First-principles data

With r²SCAN, we obtain for LuAuGe (P63mc) (at 12 GPa) a cell volume per atom of 18.2 Å^3/atom. In the lab, LuAuGe (P63mc) at ambient pressure shows a volume of 19.68 Å³/atom (diffraction).
With LAK, we obtain for InBPSb (P3m1) a cell volume per atom of 22.8 Å^3/atom.
Calculations on Ti3VCN3 (P4mm) with r²SCAN yield a cell volume per atom of 9.4 Å^3/atom.
Calculations on ZrTiN2 (P4/nmm) (2 + 2 superlattice) with GGA-PBEsol yield a cell volume per atom of 10.7 Å^3/atom.